According to DFT (PBEsol), TlBiS₃ (space group R3c, No. 161) (external pressure of 0.5 GPa) has a lattice constant a of 6.970 Å, a lattice constant c of 18.18 Å, a density of 6.636 g/cm³, a mean distance to the nearest neighbour of 2.633 Å and a mean distance from the Tl site to its 6 nearest neighbours of 2.722 Å.
According to PBE+U, LaGdB₁₂ (space group P4/mmm, No. 123) has a lattice constant a of 4.134 Å and a lattice constant c of 8.259 Å.
In the lab, unstrained Y (hcp, P63/mmc) shows a = 3.65, c = 5.741 Å (298 K) and a density of 4.47 g/cm³ (298 K). According to r2SCAN meta-GGA, α-Y (-1.5% [11-20] uniaxial strain) has a lattice constant a of 3.685 Å, a lattice constant c of 5.719 Å, a density of 4.436 g/cm³, a mean distance to the nearest neighbour of 3.552 Å, a shortest distance from Y to its first shell of neighbours of 3.552 Å and a longest distance from Y to its first shell of neighbours of 3.685 Å.
At the DFT (PBE) level, Fe₂BiScO₆ (space group R3, No. 146) (moments aligned ferromagnetically) shows a lattice constant a of 5.445 Å, a lattice constant c of 14.37 Å, a density of 6.233 g/cm³ and a mean distance to the nearest neighbour of 2.000 Å.
According to DFT (PBE), Pb₄Cr₆Sm (space group Amm2, No. 38) has a lattice constant a of 4.380 Å, a lattice constant b of 7.472 Å and a lattice constant c of 14.54 Å.
At the r2SCAN meta-GGA level, PbBiSbTe4 (space group I-4m2) shows a lattice constant a of 6.294 Å, a lattice constant c of 12.69 Å, a density of 6.925 g/cm³, a mean distance to the nearest neighbour of 3.106 Å, a shortest distance from Te to its first shell of neighbours of 3.082 Å and a longest distance from Te to its first shell of neighbours of 3.232 Å.
According to DFT (PBEsol), AlGa₅N₆ (space group Cm, No. 8) (biaxially strained by -0.8% in the (001) plane) has a lattice constant a of 11.59 Å, a lattice constant b of 3.144 Å, a lattice constant c of 7.570 Å, a density of 5.731 g/cm³, a mean distance to the nearest neighbour of 1.921 Å and a shortest distance from Al to its first shell of neighbours of 1.892 Å.
According to DFT (PBEsol), NiCoGeSi (space group Pmm2, No. 25) has a lattice constant a of 2.969 Å, a lattice constant b of 3.348 Å, a lattice constant c of 4.754 Å, a density of 7.674 g/cm³, a mean distance to the nearest neighbour of 2.351 Å and a shortest distance from Ni to its first shell of neighbours of 2.374 Å.
At the DFT (PBE) level, GaInO₃ (space group R32, No. 155) shows a lattice constant a of 5.340 Å, a lattice constant c of 14.11 Å, a density of 6.650 g/cm³ and a mean distance to the nearest neighbour of 2.055 Å.
At the DFT (PBE) level, GePbCSn (space group P-4m2, No. 115) (biaxially strained by -2.4% in the (001) plane) shows a lattice constant a of 3.928 Å, a lattice constant c of 12.30 Å, a density of 7.184 g/cm³, a mean distance to the nearest neighbour of 2.428 Å, a shortest distance from Sn to its first shell of neighbours of 2.281 Å and a longest distance from Sn to its first shell of neighbours of 2.611 Å.
Experimentally, unstrained SnCu3 (phase not stated) has a density of 8.9 g/cm³ (298 K). According to DFT-LDA, SnCu₃ (space group P6₃/mmc, No. 194) (biaxially strained by -3% in the (0001) plane) has a lattice constant a of 5.269 Å, a lattice constant c of 4.315 Å, a density of 9.904 g/cm³, a mean distance to the nearest neighbour of 2.537 Å, a shortest distance from Cu to its first shell of neighbours of 2.504 Å and a longest distance from Cu to its first shell of neighbours of 2.765 Å.
At the DFT (PBEsol) level, MoTi₃Si₃Ge (space group Pm, No. 6) (biaxially strained by +1% in the (001) plane) shows a lattice constant a of 4.491 Å, a lattice constant b of 3.527 Å, a lattice constant c of 7.463 Å, a density of 5.571 g/cm³, a mean distance to the nearest neighbour of 2.549 Å and a shortest distance from Ti to its first shell of neighbours of 2.507 Å.
At the DFT (PBEsol) level, Cu₄LiPAs₂ (space group P4/mmm, No. 123) shows a lattice constant a of 3.783 Å, a lattice constant c of 10.66 Å, a density of 4.811 g/cm³, a mean distance to the nearest neighbour of 2.367 Å, a shortest distance from As to its first shell of neighbours of 2.415 Å and a longest distance from As to its first shell of neighbours of 2.472 Å.
According to DFT-LDA, SnSi5 (space group C2/m) (+3% biaxial strain in the (100) plane) has a lattice constant a of 13.03 Å, a lattice constant b of 4.065 Å, a lattice constant c of 11.53 Å, a density of 3.143 g/cm³, a mean distance to the nearest neighbour of 2.393 Å and a shortest distance from Si to its first shell of neighbours of 2.309 Å.
According to DFT (PBE), GaIn₂NAs₂ (space group Imm2, No. 44) (biaxially strained by +0.8% in the (010) plane) has a lattice constant a of 3.953 Å, a lattice constant b of 12.17 Å, a lattice constant c of 5.654 Å, a density of 5.656 g/cm³, a mean distance to the nearest neighbour of 2.298 Å and a shortest distance from In to its first shell of neighbours of 2.202 Å.
According to DFT (PBE), Fe2Co3Cu3 (space group P-4m2) has a lattice constant a of 3.622 Å, a lattice constant c of 7.027 Å, a density of 8.630 g/cm³ and a mean distance to the nearest neighbour of 2.505 Å.
As measured, unstrained Tm (hcp, P63/mmc) has a = 3.538, c = 5.555 Å and a density of 9.321 g/cm³ (297 K). According to DFT-LDA, hexagonal close-packed Tm (biaxially strained by -1.5% in the (0001) plane) has a lattice constant a of 3.358 Å, a lattice constant c of 5.620 Å, a density of 10.22 g/cm³, a mean distance to the nearest neighbour of 3.358 Å, a shortest distance from Tm to its first shell of neighbours of 3.358 Å and a longest distance from Tm to its first shell of neighbours of 3.414 Å.
At the DFT (PBEsol) level, TiZr₂HfO₈ (space group Amm2, No. 38) shows a lattice constant a of 3.530 Å, a lattice constant b of 7.049 Å, a lattice constant c of 10.32 Å, a density of 6.945 g/cm³ and a mean distance to the nearest neighbour of 2.004 Å.
When NiSi (Pnma) is measured, a = 5.182, b = 3.334, c = 5.619 Å (powder X-ray diffraction, on the paper's own axes). When unstrained NiSi (B31 (MnP type), Pnma) is measured, the density is 5.86 g/cm³. According to DFT (PBE), B31 NiSi (+1% [001] uniaxial strain) has a lattice constant a of 5.146 Å, a lattice constant b of 3.368 Å, a lattice constant c of 5.659 Å, a density of 5.876 g/cm³, a mean distance to the nearest neighbour of 2.289 Å and a shortest distance from Ni to its first shell of neighbours of 2.289 Å.
According to DFT (PBEsol), Sr₃Ba (space group Fm-3m, No. 225) has a lattice constant a of 9.481 Å, a density of 3.119 g/cm³ and a mean distance to the nearest neighbour of 4.105 Å.
At the DFT-LDA level, Ni₃CoSi₈ (space group Pmmm, No. 47) shows a lattice constant a of 3.773 Å, a lattice constant b of 5.312 Å, a lattice constant c of 7.543 Å, a density of 5.049 g/cm³, a mean distance to the nearest neighbour of 2.292 Å and a shortest distance from Si to its first shell of neighbours of 2.281 Å.
According to DFT (PBE), SiGeC₁₄ (space group Imm2, No. 44) has a lattice constant a of 5.377 Å, a lattice constant b of 5.458 Å, a lattice constant c of 7.767 Å, a density of 3.917 g/cm³, a mean distance to the nearest neighbour of 1.601 Å and a shortest distance from Si to its first shell of neighbours of 1.754 Å.
According to rVV10, GeBiSb₃S₇ (space group P3m1, No. 156) (external pressure of 0.5 GPa) has a lattice constant a of 3.973 Å, a lattice constant c of 21.51 Å, a density of 4.921 g/cm³, a mean distance to the nearest neighbour of 2.746 Å, a shortest distance from Sb to its first shell of neighbours of 2.701 Å and a longest distance from Sb to its first shell of neighbours of 2.950 Å.
When CuScO2 (P63/mmc) is measured, a = 3.218, c = 11.405 Å (250 K, diffraction). According to DFT (PBE), 2H-CuScO₂ (space group P6₃/mmc, No. 194) has a lattice constant a of 3.249 Å, a lattice constant c of 11.46 Å, a density of 4.452 g/cm³ and a mean distance to the nearest neighbour of 1.917 Å.
According to DFT (PBE), Pt₅V₃C₂ (space group P4/mbm, No. 127) has a lattice constant a of 9.939 Å and a lattice constant c of 2.746 Å.
At the rev-vdW-DF2 level, MoNbTe₄ (space group P-6m2, No. 187) (biaxially strained by +2.4% in the (0001) plane) shows a lattice constant a of 3.690 Å, a lattice constant c of 13.63 Å, a density of 7.226 g/cm³, a mean distance to the nearest neighbour of 2.784 Å, a shortest distance from Nb to its first shell of neighbours of 2.807 Å and a longest distance from Nb to its first shell of neighbours of 2.807 Å.
According to DFT (PBEsol), SiGe (space group Pm, No. 6) (-3% [001] uniaxial strain) has a lattice constant a of 6.780 Å, a lattice constant b of 3.970 Å, a lattice constant c of 6.595 Å, a density of 3.966 g/cm³, a mean distance to the nearest neighbour of 2.369 Å and a shortest distance from Si to its first shell of neighbours of 2.345 Å.
At the DFT (PBE) level, Pt₅V₄Nb₆ (space group P4₂/mnm, No. 136) shows a lattice constant a of 9.757 Å and a lattice constant c of 5.088 Å.
According to DFT (PBEsol), Ga₅In₂As₂Sb₅ (space group Cm, No. 8) (biaxially strained by -1% in the (100) plane) has a lattice constant a of 18.84 Å, a lattice constant b of 4.273 Å, a lattice constant c of 10.47 Å, a density of 5.666 g/cm³, a mean distance to the nearest neighbour of 2.574 Å and a shortest distance from Ga to its first shell of neighbours of 2.458 Å.
According to DFT (PBE), K₃Cl₂Br (space group Immm, No. 71) has a lattice constant a of 4.583 Å, a lattice constant b of 6.507 Å, a lattice constant c of 13.78 Å, a density of 2.167 g/cm³ and a mean distance to the nearest neighbour of 3.200 Å.
When TiSi2 (Fddd) is measured, a = 4.8, b = 8.27, c = 8.55 Å (quoted from Rosenkranz and Frommeyer, on the paper's own axes) and the density is 4.04 g/cm³ (C54). At the r2SCAN meta-GGA level, C54 TiSi₂ (space group Fddd, No. 70) shows a lattice constant a of 4.784 Å, a lattice constant b of 8.238 Å, a lattice constant c of 8.518 Å, a density of 4.117 g/cm³, a mean distance to the nearest neighbour of 2.528 Å and a shortest distance from Si to its first shell of neighbours of 2.519 Å.
According to DFT (PBEsol), Cu₂Cr₆CN (space group Fm-3m, No. 225) has a lattice constant a of 7.516 Å, a density of 7.276 g/cm³, a mean distance to the nearest neighbour of 2.029 Å, a shortest distance from Cr to its first shell of neighbours of 1.870 Å and a longest distance from Cr to its first shell of neighbours of 1.888 Å.